DFT results

formula, symmetry, observed, theory, formation energy per atom [eV per atom]
AsIn2Sb, "P-4m2, No. 115", -, HSEsol, -0.25
Nd2O2(O2), C2/m, -, r2SCAN meta-GGA, -3.09
inverse perovskite NSbSr3, -, -, r2SCAN+rVV10, -1.17
Rb2Zn2O3, P21/c, -, r2SCAN meta-GGA, -1.44
BaSn2, P-3m1, -, rev-vdW-DF2, -0.66
hexagonal Ga2S3, -, "Ga2S3 (Cc): formation enthalpy -516 kJ/mol, or -1.07 eV/atom (298 K, thermochemical tables)", r2SCAN meta-GGA, -0.81
perovskite CrO3Sr, -, -, r2SCAN meta-GGA, -2.69
AcGe2, "I4_1/amd, No. 141", -, r2SCAN meta-GGA, -0.71
Ba6OP3, "Cmc2_1, No. 36", -, r2SCAN+rVV10, -1.47
Ca2Ge2Ru, "C2/m, No. 12", -, r2SCAN meta-GGA, -0.63
ZrNi2Zn3, P6/mmm, -, r2SCAN meta-GGA, -0.36
Cr8Re, "I4/mmm, No. 139", -, r2SCAN meta-GGA, 0.04
As2HLiO8Ti, "Pc, No. 7", -, r2SCAN+U, -1.95
LuNiSn4, "Cmmm, No. 65", -, r2SCAN meta-GGA, -0.27
SrTa2N3, P63/mcm, -, r2SCAN meta-GGA, -1.07
AgGeSc, "P-62m, No. 189", -, r2SCAN meta-GGA, -0.60